DFT results

Compound; Space group; System; Theory; Remark; Result; experimental value
In4TeSe2S; P3m1, #156; -; PBE+D3(BJ); without LO-TO splitting; highest-frequency Γ mode without LO–TO splitting 246 cm^-1; -
Sr2SbCl; P3m1, #156; -; GGA-PBEsol; without LO-TO splitting; highest-frequency Γ mode without LO–TO splitting 178 cm^-1; -
zincblende gallium(III) arsenide; F-43m, #216; under biaxial strain of +3% in the (001) plane; revPBE; -; V/N 25.3 Å^3/atom; unstrained GaAs (F-43m): volume 22.59 Å³/atom (diffraction)
WSeTe; -; freestanding sheet, uniaxial ΔL/L0 = +1% along the in-plane direction orthogonal to a shortest lattice vector; GGA-PBEsol; -; "mh* (harmonic average over directions) 0.438 m0; ΔE vs. the undeformed cell 0.988 meV atom⁻¹; uniaxial stress (tension positive) 1.060 N/m"; -
Ga2PAs; P3m1; P3m1 order with 17% unlike pairs; HSE06@PBE; -; computed bandgap energy 1.74 eV; Ga2PAs (alloy, F-43m): band gap 2.0 eV (300 K)
Cd2ZnS2Se; P3m1, #156; -; Stillinger-Weber (force field); -; V/N 24.0 Å^3/atom; -
CdBr2 (cadmium(II) bromide); -; freestanding sheet, biaxially strained in plane by -0.75%; r²SCAN; -; "ΔE vs. the undeformed cell 0.688 meV atom⁻¹; average in-plane stress (tensile positive) -0.316 N/m"; -
SbNbTe4; P-6m2, #187; -; PBE+D3(BJ); -; density of electronic states g(E) within roughly 0.2 eV on either side of the Fermi level 0.886 states/eV per atom; -
defect chalcopyrite mercury selenogallate; I-4, #82; -; HSE06@PBE; -; computed bandgap energy 1.79 eV; band gap 2.08 eV (experimental column of Table 2)
CaPd2As2; I4/mmm, #139; -; GGA-PBE; -; density of electronic states g(E) within roughly 0.2 eV on either side of the Fermi level 0.364 states/eV per atom; -
Ti3TaAl8; Imm2, #44; -; EAM (force field); -; "shear modulus (VRH average) 17.69 GPa; VRH-averaged elastic modulus E 48.54 GPa; polycrystalline Poisson's ratio ν (Hill average) 0.372; longitudinal sound velocity vl (polycrystalline) 4.450 km/s; transverse elastic wave velocity in the polycrystal 2.009 km/s; Debye temperature from elastic constants 262.0 K"; -
ordered Ge0.125Si0.875; Pmm2, #25; shear strain of +4.5% between the [100] and [010] directions; GGA-PBEsol; without LO-TO splitting; highest-frequency Γ mode without LO–TO splitting 503 cm^-1; -
Sn2F3I; Cmcm; -0.5% uniaxial strain along [100]; GGA-PBEsol; -; "mh* (harmonic average over directions) 0.553 m0; ΔE vs. the undeformed cell 0.142 meV atom⁻¹; uniaxial stress (tension positive) -0.334 GPa"; -
Ti3S2Se2Te2; C2/m, #12; with the lattice vectors of Hf3S2Se2Te2; rev-vdW-DF2; doubtful; density of electronic states g(E) within roughly 0.2 eV on either side of the Fermi level 0.321 states/eV per atom; -
Cd2SeTe; Pmn21; -; r²SCAN; -; V/N 32.0 Å^3/atom; -
ordered VS1.5Se0.5; P-6m2, #187; (0001) in-plane biaxial strain of +3%, no out-of-plane cell relaxation; r2SCAN+rVV10; -; "density of electronic states g(E) within roughly 0.4 eV on either side of the Fermi level 0.269 states/eV per atom; spin polarisation in the vicinity of the Fermi level -1.05 %; largest on-site spin moment 1.074 μB"; -
Cs2LiIrC6N6; Fm-3m, #225; under biaxial strain of +1.2% in the (001) plane; GGA-PBEsol; doubtful; mh* (harmonic average over directions) 2.185 m0; -
CdS (cadmium(II) sulfide); P63mc, #186; -; LDA; -; V/N 24.1 Å^3/atom; CdS (F-43m): volume 24.81 Å³/atom (diffraction)
Ba3Zr2HfO9; P-3m1, #164; -; GGA-PBE; -; electron band mass 0.51 m0; -
HfZr3O8; Pmm2; +2.4% biaxial strain in the (100) plane, other dimensions held; GGA-PBEsol; -; "ΔE vs. the undeformed cell 14.09 meV atom⁻¹; half-trace of the in-plane stress tensor (compression negative) 8.396 GPa"; -
cubic potassium niobium oxide; -; under biaxial strain of -2% in the (001) plane; CHGNet 0.3.0 (machine-learned potential); -; "ΔE vs. the undeformed cell 13.66 meV atom⁻¹; half-trace of the in-plane stress tensor (compression negative) -8.450 GPa"; -
2H-silver aluminum oxide; -; -; GGA-PBE; without LO-TO splitting; highest-frequency Γ mode without LO–TO splitting 757 cm^-1; AgAlO2 (3-layer polytype, R-3m): highest zone-centre phonon 711 cm⁻¹ (powder, Raman)
V2N (divanadium nitride); P-3m1, #164; with the lattice vectors of Ta2N; PET-OMat-S (machine-learned potential); -; lowest zone-center optical phonon frequency (negative if imaginary) 171.3 cm^-1; -
TaCo; P-6m2, #187; -; GGA-PBE; -; net spin moment 0.47 μ_B/atom; -
TiSn3Se8; C2/m, #12; under biaxial strain of +2% in the (100) plane; SCAN; -; computed bandgap energy 0.00 eV; -
LaYAl2O6; I-42m, #121; +0.8% [100] uniaxial strain; GGA-PBEsol; -; computed bandgap energy 3.63 eV; -
W2NbS4Se2; Cm, #8; -; PET-OMat-S (machine-learned potential); doubtful: it includes the strain energy of another functional's geometry; formation energy from the elements -0.79 eV per atom; -
PbCaFeNbO6; F-43m; -; GGA-PBE; not the ground state; largest on-site spin moment 3.777 μB; -
ordered Ge1.5Sn1.5N4; Cc, #9; -; r²SCAN; -; computed bandgap energy 1.59 eV; -
Ga2Al2NSb3; Pm, #6; -; GGA-PBEsol; -; V/N 23.6 Å^3/atom; -
hexagonal-diamond germanium; -; -; GFN1-xTB (tight binding); without LO-TO splitting; highest-frequency Γ mode without LO–TO splitting 232 cm^-1; highest zone-centre phonon 299 cm⁻¹ (4-layer polytype, powder, Raman)
CoSn; Pm-3m, #221; -; SevenNet-l3i5 (machine-learned potential); -; "longitudinal sound velocity vl (polycrystalline) 4.483 km/s; transverse elastic wave velocity in the polycrystal 1.646 km/s; Debye temperature from elastic constants 222.1 K"; -